First-principles data

CsCo$_{2}$F$_{7}$ (cesium cobalt fluoride) (space group P4/mbm); r2SCAN meta-GGA; density 4.31 g/cm³; decomposition energy (negative if stable) 25 meV atom⁻¹; E$_{coh}$ 3.98 eV/atom
Cs$_{2}$PtP$_{2}$ (cesium platinum phosphide) (space group Cmcm); an optimally tuned hybrid (PBE-based, with a spin-orbit correction); computed band gap indirectness (E$_{dir}$ − E$_{g}$) from the optimally tuned hybrid 0.22 eV
Na$_{4}$BiAlO$_{6}$ (sodium bismuth aluminum oxide) (space group C2); r2SCAN meta-GGA; mean atomic volume 11.5 Å^3/atom
intermetallic Ac$_{2}$Pt$_{2}$Pb (space group P4/mbm); DFT (PBE); mean atomic volume 27.8 Å^3/atom
cubic double perovskite NaBa$_{2}$OsO$_{6}$; r2SCAN meta-GGA; density 6.84 g/cm³; decomposition energy (negative if stable) -100 meV atom⁻¹; E$_{coh}$ 5.24 eV/atom; DOS at E$_{F}$ 0.38 per eV per atom
vacancy-ordered double perovskite Cs$_{2}$TiBr$_{6}$; HSE06 hybrid DFT; computed band gap 2.70 eV; vs measured: optical gap = 1.76 eV (diffuse reflectance)
BiVO$_{4}$ (bismuth vanadium oxide) (space group Cmcm); DFT (PBE); computed direct gap E$_{g}$^dir 2.31 eV
CsBi2F7 (space group Cc), no spin; r2SCAN meta-GGA; formation energy from the elements -2.65 eV/atom
ZnFe4F14 (space group C2); r2SCAN+U; formation energy from the elements -2.60 eV/atom
intermetallic Eu$_{2}$Pt$_{2}$In (space group C2/c); r2SCAN meta-GGA; modulus of elasticity in shear 30 GPa; elastic modulus 79 GPa
Mn$_{18}$Al$_{19}$Si$_{17}$ (manganese aluminum silicide) (space group P4mm); r2SCAN meta-GGA; total magnetic moment per atom 0.00 Bohr magnetons per atom
InAl4P5 (space group I-4); r2SCANh; mean atomic volume 21.4 Å^3/atom
CoS2 (space group Pa-3); r2SCAN meta-GGA; largest local moment 1.05 μ_B; J$_{s}$ 0.28 T; absolute value of the spin polarization at E$_{F}$ 100 %; ferromagnetic stabilization energy relative to the lowest competing magnetic order 68 meV per magnetic atom; vs measured: ordered moment = 0.9 μB (pyrite type, for Co, neutron diffraction and NMR), net moment = 0.31 μB/atom (from the magnetisation, on a single crystal)
K$_{2}$NiCoF$_{6}$ (potassium nickel cobalt fluoride) (space group P4/mmm); r2SCAN+U; maximum spin polarization of the current over all directions 0.0 %; max. AM spin splitting 0.00 eV; average altermagnetic spin splitting 0.000 eV
intermetallic CeGdPt (space group Pnma); r2SCAN meta-GGA; largest local moment 7.15 μ_B; J$_{s}$ 0.00 T; absolute value of the spin polarization at E$_{F}$ 0.0 %; ferromagnetic stabilization energy relative to the lowest competing magnetic order -3 meV per magnetic atom
ScRhSi$_{2}$ (scandium rhodium silicide) (space group Pnma); r2SCAN meta-GGA; total magnetic moment per atom 0.00 Bohr magnetons per atom
NiCoPt$_{2}$O$_{6}$ (nickel cobalt platinum oxide) (space group Cmmm); r2SCAN+U; mean atomic volume 10.6 Å^3/atom
ferberite (FeWO$_{4}$) (space group P2/c); DFT (PBE); density 7.48 g/cm³; E$_{coh}$ 6.07 eV/atom; vs measured: density = 7.52 g/cm³ (ferberite (wolframite type), 298 K, X-ray density, X-ray diffraction)
SrFe$_{2}$O$_{4}$ (strontium iron oxide) (space group P2$_{1}$/m); r2SCAN+U; largest local moment 3.91 μ_B; J$_{s}$ 0.00 T; ferromagnetic stabilization energy relative to the lowest competing magnetic order -48.2 meV per magnetic atom
KSbO$_{3}$ (space group R$\bar{3}$); r2SCAN meta-GGA; density 4.51 g/cm³; decomposition energy (negative if stable) 6 meV atom⁻¹; E$_{coh}$ 4.16 eV/atom
intermetallic VCo$_{3}$ (space group Pm$\bar{3}$m); r2SCAN meta-GGA; modulus of elasticity in shear 114 GPa; elastic modulus 293 GPa
NaMgF$_{3}$ (sodium magnesium fluoride) (space group Pnma); r2SCAN+rVV10; formation energy from the elements -3.58 eV/atom; vs measured: formation enthalpy = -1702 kJ/mol (powder, 298 K, precipitation calorimetry)
VNiSb (vanadium nickel antimonide) (space group F$\bar{4}$3m); r2SCAN+rVV10; largest local moment 1.88 μ_B; J$_{s}$ 0.47 T; absolute value of the spin polarization at E$_{F}$ 100 %; ferromagnetic stabilization energy relative to the lowest competing magnetic order 47 meV per magnetic atom
Rb$_{3}$VF$_{5}$ (rubidium vanadium fluoride) (space group P4/mmm), double counting: following, kelvin: 600; PBEsol+DMFT at 600 K, paramagnetic; computed paramagnetic-phase band gap from dynamical mean-field theory 4.2 eV; largest long-time local moment (z component, paramagnetic DMFT) 3.0 μ_B; maximum root-mean-square z component of the instantaneous local moment in DMFT 3.01 μ_B
KNO$_{2}$ (space group P2$_{1}$/c); r2SCAN meta-GGA; mean atomic volume 17.6 Å^3/atom; vs measured: KNO2 (Cm): volume = 18.41 Å³/atom (diffraction)
V9O10 (space group P-1); r2SCAN+U; computed direct gap E$_{g}$^dir 0.54 eV
intermetallic Li$_{3}$LaBi$_{2}$ (space group P$\bar{3}$m1); r2SCAN meta-GGA; total magnetic moment per atom 0.00 Bohr magnetons per atom
ZrMoI$_{2}$Cl$_{5}$ (space group P2/c); r2SCAN+U; total magnetic moment per atom 0.00 Bohr magnetons per atom
GdAlWO6 (space group P-31c); r2SCAN+U (remark: the magnetic order is undecided); largest local moment 6.88 μ_B; J$_{s}$ 0.75 T; ferromagnetic stabilization energy relative to the lowest competing magnetic order 0.0 meV per magnetic atom
BeAl2GeO6 (space group Pmn21); r2SCAN meta-GGA; modulus of elasticity in shear 139 GPa; elastic modulus 345 GPa
SbB2O4F (space group P31); r2SCANh; formation energy from the elements -2.32 eV/atom
USeS (space group Pnma); the free ion's multiplets; theoretical free-ion effective moment per f ion at room temperature 3.7 μ_B